Simulation summary

When tetragonal Ge₃S₂Te (I4/mmm) is calculated with PBE, the average volume per atom is 22.8 Å³/atom.
We ran PBE on monoclinic YIn₂Al₂N₅ (Cm) and found that its minimum distance from Al to its nearest neighbors is 1.897 Å and its longest Al–neighbour distance in the first coordination sphere is 1.987 Å.
When rhombohedral ScBi₂FeO₆ (R3) ((0001) biaxial strain, ε = +0.75%) is calculated with PET-OMat-S (machine-learned potential) (remark: not the ground state), the lowest ω_opt(Γ) (< 0 if imaginary) is 78.38 cm-1.
We ran PBEsol on TiSn3S4Te4 (R3m) (-2.4% biaxial strain in the (0001) plane, other dimensions held) and found that its average DOS within approximately ±0.4 eV of the Fermi level is 0.433 states/eV per atom, its strain-induced change in total energy is 5.997 meV per atom and its average in-plane stress (σxx + σyy)/2 (tensile > 0) is -1.286 GPa.
When 1T-hafnium diselenide (P3̄m1) (applied [112̄0]–[0001] shear of +2.4%) is calculated with r²SCAN+rVV10, the harmonic average of the effective mass of holes over crystal directions is 0.370 m_0.
When cubic antiperovskite Ca₃PbO is calculated with PBEsol (remark: without LO-TO splitting), the highest optical phonon frequency at Γ is 287 cm-1.
When cubic Lu₂CdS₄ (Fd3̄m) is calculated with LDA, the harmonic average of the effective mass of holes over crystal directions is 0.398 m_0.
When tetragonal ordered Rb₀.₅K₁.₅MnF₆ (P4̄m2) is calculated with PBE+U, the net spin moment is 0.33 μ_B/atom.
We ran CHGNet 0.3.0 (machine-learned potential) on rhombohedral silver tantalate (R3̄c) and found that its average volume per atom is 12.5 Å³/atom. Measurements on AgTaO3 (R3c) find a volume of 12.10 Å³/atom (diffraction).
We ran MACE-MPA-0 (machine-learned potential) on orthorhombic PbHg₂ZnTe₄ (Amm2) and found that its highest zone-center phonon frequency of the computed cell is 146.7 cm-1 and its energy relative to the Pmm2 ordering is 17.19 meV per atom.
When orthorhombic TiGeSi (Fdd2) (applied [100]–[001] shear of +3.6%) is calculated with PW91, the average DOS within approximately ±0.2 eV of the Fermi level is 0.351 states/eV per atom.
When tetragonal ZrNbCN (P4mm) ((001) biaxial strain, ε = -3%) is calculated with PET-OMAD-S (machine-learned potential), the strain-induced change in total energy is 44.02 meV per atom and the average in-plane stress (σxx + σyy)/2 (tensile > 0) is -22.24 GPa.
We ran r²SCAN+rVV10 on trigonal ordered In₀.₅Ga₀.₅S (P3̄m1) (cell parameters taken from InGaSe₂) and found that its computed VBM–CBM gap is 0.97 eV.
We ran LDA on In2GaAlP4 (P3m1) (P3m1 order with 30% unlike pairs) (remark: doubtful: it includes the strain energy of another functional's geometry) and found that its configurational energy relative to the ordered P3m1 structure containing 20% unlike pairs is -0.357 meV per atom.
We ran PET-OMat-S (machine-learned potential) on rhombohedral antimony (under uniaxial strain of -0.75% in the [0001] direction) (remark: without LO-TO splitting) and found that its highest optical phonon frequency at Γ is 148 cm-1. Experiment gives Sb (R-3m) a highest zone-centre phonon of 150 cm⁻¹ (at room temperature, by Raman spectroscopy, on crystalline antimony of 99.999% purity).
We ran HSEsol on LiNbO3-type magnesium metasilicate and found that its computed VBM–CBM gap is 6.94 eV. As measured, MgSiO3 (enstatite, Pbca) has a band gap of 8.8 eV (300 K, normal-incidence specular reflectance).
When trigonal GaNb₂AsS₄ (P3̄m1) is calculated with PET-OMat-S (machine-learned potential), the lowest ω_opt(Γ) (< 0 if imaginary) is -37.89 cm-1.
When Fe3Al (Fm-3m) (at 2.5 GPa) is calculated with PBEsol, the net spin moment is 1.43 μ_B/atom. Measurements on Fe3Al (Fm-3m) at ambient pressure find a saturation moment per atom of 1.3 μB.
We ran PBE on orthorhombic TaSiCSn (Pmm2) (at a pressure of 20 GPa) (remark: doubtful) and found that its Fermi-surface average of vF is 4.730 10⁵ m/s.
When orthorhombic PtRuGeSi (Pmc2₁) is calculated with PBEsol, the formation enthalpy is -0.56 eV per atom.
We ran PBEsol on hexagonal TiSiC₂ (P6₃mc) and found that its VRH shear modulus G is 71.75 GPa, its E_VRH is 191.0 GPa, its second-order elastic constant C11 is 342.1 GPa, its second-order elastic constant C12 is 119.2 GPa and its second-order elastic constant C13 is 101.6 GPa.
We ran LAK on ilmenite AgSbO3 (R-3) and found that its computed VBM–CBM gap is 0.86 eV. In experiments on AgSbO3 (R-3), the band gap is 2.5 eV (ilmenite, ceramic, 300 K, spectroscopic ellipsometry).
We ran MACE-MPA-0 (machine-learned potential) on rock-salt hafnium carbide and found that its VRH shear modulus G is 205.0 GPa, its E_VRH is 496.9 GPa, its second-order elastic constant C11 is 570.0 GPa, its second-order elastic constant C12 is 146.4 GPa, its second-order elastic constant C44 is 200.6 GPa and its Poisson's ratio (Hill) is 0.212. As measured, it has a shear modulus of 179 GPa (ceramic, 298 K, self-bonded sintered compact), a Young's modulus of 410 GPa (reference value at or below room temperature), a C11 of 500 GPa (B1 NaCl, 298 K), a C12 of 114 GPa (B1 NaCl, 298 K), a C44 of 180 GPa (B1 NaCl, 298 K) and a Poisson's ratio of 0.18 (cubic).
We ran PBEsol on rhombohedral TiTaC₂ (R3̄m) (under uniaxial strain of -1% in the [0001] direction) and found that its lattice constant a is 3.105 Å, its unit-cell edge length c is 14.96 Å, its calculated density is 10.08 g/cc, its mean nearest-neighbour distance is 2.177 Å, its minimum distance from Ta to its nearest neighbors is 2.197 Å and its longest Ta–neighbour distance in the first coordination sphere is 2.197 Å.
We ran vdW-DF2 on Co5Cu (P-62m) and found that its net spin moment is 1.33 μ_B/atom.
We ran MACE-MPA-0 (machine-learned potential) on trigonal ordered Sc₀.₅Ga₀.₅N (P3m1) and found that its lowest ω_opt(Γ) (< 0 if imaginary) is 119.6 cm-1.
We ran LDA on hexagonal LuZn₃PAs₂ (P6̄m2) (under uniaxial strain of +1% in the [0001] direction) and found that its electron effective mass is 0.09 m_0.
When hexagonal La₇Co₃ (P6₃mc) (cell parameters taken from La₇Pd₃) is calculated with r2SCAN, the average DOS within approximately ±0.4 eV of the Fermi level is 1.177 states/eV per atom.
We ran HSE06 on trigonal AlBiO₄ (P3₂21) and found that its computed direct gap Eg,dir is 2.845 eV.
We ran PBEsol on orthorhombic WSn₃O₈ (Pmmm) ((100) biaxial strain, ε = +0.5%) (remark: doubtful) and found that its average DOS within approximately ±0.4 eV of the Fermi level is 0.310 states/eV per atom.
When Heusler MnRh₂Sn is calculated with PBE, the average volume per atom is 15.6 Å³/atom. When it is measured, the volume is 15.27 Å³/atom (diffraction).
We ran GW (G0W0 from PBE) on rhombohedral KO₃Br (R3m) (applied [0001]–[112̄0] shear of +3%) (remark: doubtful: the step to a band edge, which was taken from another method's bands, may not hold here) and found that its computed VBM–CBM gap is 6.09 eV.